## ScSe in P-6m2, (11-20) surface, 16.3 Å film
r²SCAN results
γ_surf: 0.83 J/m²

## Ru₃Ga₂Al in Cmmm, orthorhombic, (0 1 0) surface plane, 6.3 Å thin film
BLYP results
work function φ: 4.12 eV

## Sr3P2 in P-3m1, (10-10) surface, 13.2 Å film
r²SCAN results
E_vac − E_CBM: 3.04 eV

## V₄W₃Cr in P4/mmm, tetragonal
HSE results
calculated VBM–CBM gap: 0.00 eV

## Pb₂HgF₆ in Immm, orthorhombic, (1 0 0) surface plane, 8.2 Å thin film
HISS+SOC results
calculated minimum vertical band gap: 5.040 eV

## MnFe₃Co₂ in Cmmm, orthorhombic, (1 0 0) surface plane, 7.9 Å thin film
HSE results
calculated VBM–CBM gap: 0.00 eV

## Mg₂Zn₅O₇ in Imm2, orthorhombic, neutral missing Zn atom (site 3 of 3), calculated in a cell of 28 atoms
optB88-vdW+U results
net magnetic moment of the simulation cell (spin only): 2 μB
maximum local spin moment: 0.334 μB

## Rb2CdZn2S4 in C2/m, (010) surface, 3.9 Å film
r²SCAN results
E_vac − E_CBM: 1.62 eV

## ScInN₂ in Pmc2₁, orthorhombic
GAM results
enthalpy of formation: -0.39 eV per atom

## ZrSnS3Se in Pmn21, sheet, 5 layers
HISS+SOC results
calculated minimum vertical band gap: 1.555 eV

## Mg₂CdHgZn₂Te₆ in C2, monoclinic
GGA-PBEsol results
incompressibility: 42 GPa

## CrCo2GaC in P4/mmm, neutral Ga vacancy, 30-atom cell, from the pure elements
r²SCAN results
remark: doubtful
E_form: 1.66 eV

## Pt2CuAl in P4/mmm, Fe substituting for Al, 1 in 8
r²SCAN results
lattice constant a: 3.969 angstrom
c: 3.492 angstrom
mean dopant–neighbour distance over the 12 closest atoms: 2.696 angstrom
per-atom volume change ΔV/V0: 0.003 %

## CoAuSn6 in R-3, Ni substituting for Co, 1 in 4
r²SCAN results
lattice constant a: 6.420 angstrom
c: 16.10 angstrom
mean dopant–neighbour distance over the 6 closest atoms: 2.526 angstrom
per-atom volume change ΔV/V0: -0.050 %

## In5GaP2Sb4 in Cm, neutral Cu interstitial, 24-atom cell
r²SCAN results
density of states within about 0.4 eV of the Fermi energy: 0.157 states/eV per atom

## Mg₄CdZn₃O₈ in P3m1, trigonal, neutral Zn on the Mg site (site 4 of 4), 48-atom host supercell, chemical potentials taken from the elemental phases
DFT-LDA results
remark: doubtful: it includes the strain energy of another functional's geometry
E_form: 2.13 eV

## Sb₂CrS₆ in C2/m, monoclinic, two-dimensional structure, layer count 1
BEEF-vdW results
magnetic moment: 0.24 Bohr magnetons per atom

## Cd₂HgSSe₂ in I-4m2, tetragonal, (1 0 0) surface plane, 6.4 Å thin film
HSE results
γ_surf: 0.31 J/m²

## LaSc₂Al₃, slab model of the (110) surface, roughly 12 angstroms thick, using the ordered phase's crystallographic axes
SCAN+rVV10 results
density of states within about 0.2 eV of the Fermi energy: 0.509 states/eV per atom

## Au₄Ag in C2/m, monoclinic
r²SCAN+D3(BJ) results
density of states within about 0.4 eV of the Fermi energy: 0.256 states/eV per atom

## CaCoPdGe₂ in I-4m2, tetragonal, (1 0 0) surface plane, 8.1 Å thin film
r²SCAN results
calculated VBM–CBM gap: 0.00 eV

## Ga2O3 in Pbcn, (100) surface, 3.7 Å film
GGA-PBEsol results
calculated minimum vertical band gap: 1.961 eV
observed: bulk Ga2O3 (β, C2/m): smallest direct gap = 4.9 eV (ARPES)

## Ba₄Mg₃Zn in P4/mmm, tetragonal, substitutional Ga on the Zn site, substitution level 1/4
r²SCAN results
lattice constant a: 4.228 angstrom
c: 17.77 angstrom
mean dopant–neighbour distance over the 8 closest atoms: 3.544 angstrom
per-atom volume change ΔV/V0: 0.015 %

## In₉GaSn₂ in P4/mmm, tetragonal, neutral Ga self-interstitial, calculated in a cell of 24 atoms
HSE results
remark: doubtful: a label or description may not fit the structure that was computed
density of states within about 0.4 eV of the Fermi energy: 0.401 states/eV per atom

## YAl in Pm-3m
r²SCAN results
lattice constant a: 3.602 angstrom
theoretical density: 4.118 g cm⁻³
mean nearest-neighbor separation: 3.119 angstrom
minimum atomic pair distance r_min: 3.119 angstrom
observed: a = 3.754 Å (CsCl type, 298 K); YAl (Cmcm): density = 3.921 g/cm³ (X-ray density)

## Ba₈Pd₃P in R-3m, rhombohedral, substitutional S on the P site, substitution level 1/4
HSE results
density of states within about 0.4 eV of the Fermi energy: 0.640 states/eV per atom

## NbCrN in P4/nmm, neutral N-on-Cr antisite, 24-atom cell
PBEsol+DMFT results
largest long-lived d-shell local moment in the paramagnetic state: 0.317 μB
maximum equal-time d-shell moment: 1.988 μB

## BaRuO₄F in C2/m, monoclinic
HSE results
calculated width of the largest electronic gap close to EF: 2.322 eV
calculated HOMO-LUMO energy gap ΔEHL: 0.106 eV
maximum local spin moment: 0.485 μB

## Ca₂Rh₃Ni in R-3m, rhombohedral, neutral interstitial H, calculated in a cell of 24 atoms
GGA-PBEsol results
density of states within about 0.4 eV of the Fermi energy: 0.866 states/eV per atom

## Ba₂PdAu₆Si in R-3m, rhombohedral, (11-20) surface plane, 9.9 Å thin film
HSE results
calculated VBM–CBM gap: 0.00 eV

## beta-indium(II) selenide, substitutional Na on the In site, substitution level 1/16
r²SCAN+rVV10 results
calculated width of the largest electronic gap close to EF: 0.347 eV
calculated HOMO-LUMO energy gap ΔEHL: 0.347 eV
observed: undoped InSe (P63/mmc): band gap = 1.34 eV (single crystal, 17 K, optical absorption edge)

## Zr₃NbC₄ in Cmmm, orthorhombic, substitutional Hf on the Zr site (site 1 of 2), substitution level 1/12
r²SCAN results
density of states within about 0.4 eV of the Fermi energy: 0.229 states/eV per atom